B2 CoBe | GGA-PBE | calculated VBM–CBM gap 0.00 eV
Ti3O4F4 (No. 6) | r²SCAN | calculated VBM–CBM gap 2.54 eV
CdSb2Br2 (No. 166) | rev-vdW-DF2 | calculated VBM–CBM gap 0.43 eV
Rb2Te2 (No. 55) | HSE06 | calculated VBM–CBM gap 1.64 eV
CsHgNbTe4 (No. 82) | HSE06 | calculated VBM–CBM gap 1.77 eV
Ag4PbSI4 (No. 156) | HSE06 | calculated VBM–CBM gap 1.82 eV
BaSbS2F (No. 4) | HSE06 | calculated VBM–CBM gap 2.48 eV
Cs3RhClF5 (No. 12) | r²SCAN+rVV10 | calculated VBM–CBM gap 2.44 eV
KSnCl3 (R3c) | HSE06 | calculated VBM–CBM gap 2.86 eV
RaMg(CO3)2 (No. 166) | HSE06 | calculated VBM–CBM gap 6.14 eV
RbTiO2(OH) (No. 6) | GW (G0W0@r²SCAN) | calculated VBM–CBM gap 6.09 eV
RbNa2HSe2 (No. 107) | GGA-PBE | calculated VBM–CBM gap 2.02 eV
cubic sodium wolframate | HSE06 | calculated VBM–CBM gap 6.76 eV
Sr2IrTaO6 (P21/c) | r²SCAN | calculated VBM–CBM gap 1.93 eV
BaSrHfGeO6 (Pmmm) | r²SCAN+rVV10 | calculated VBM–CBM gap 3.94 eV
calcite-type scandium orthoborate | r²SCAN | calculated VBM–CBM gap 4.81 eV
LuOBr (P4/nmm) | HSE06 | calculated VBM–CBM gap 5.49 eV
CoAs2O6 (P-31m) | r²SCAN | calculated VBM–CBM gap 1.88 eV
Hf2V3Os (No. 166) | r²SCAN | calculated VBM–CBM gap 0.00 eV
cesium metaniobate (No. 12) | HSE06 | calculated VBM–CBM gap 4.92 eV
palladium(II) selenite (No. 11) | HSE06 | calculated VBM–CBM gap 2.84 eV; vs lab value: PdSeO3 (P21/m): optical gap = 2.71 eV (nanostructure, 2 layers, UV-vis absorption)
KBiTe2 (No. 166) | HSE06 | calculated VBM–CBM gap 1.62 eV
Rb2HgTe2 (No. 36) | GW (G0W0@r²SCAN) | calculated VBM–CBM gap 1.39 eV
NaIn2GaF6 (No. 225) | r²SCAN+rVV10 | calculated VBM–CBM gap 3.37 eV
lithium magnesium nitride (No. 62) | HSE06 | calculated VBM–CBM gap 3.49 eV; vs lab value: LiMgN (alloy, Fm-3m): band gap = 3.3 eV
Na2SrZnSb2 (P21/m) | HSE06 | calculated VBM–CBM gap 0.57 eV
PbSnSeS (No. 99) | rev-vdW-DF2 | calculated VBM–CBM gap 0.00 eV
Cs2SrP6 (No. 175) | HSE06 | calculated VBM–CBM gap 1.19 eV
In3AlSe5S (Pm) | r²SCAN+rVV10 | calculated VBM–CBM gap 0.91 eV
Pt4Zn3Ge5 (P-4m2) | r²SCAN | calculated VBM–CBM gap 0.00 eV
YNi4B (No. 191) | r²SCAN | calculated VBM–CBM gap 0.00 eV; vs lab value: band gap = 0 eV (a metal, no gap)
Tm2Cd2Zn15 (R-3m) | r²SCAN (remark: 4f levels left out) | calculated VBM–CBM gap 0.00 eV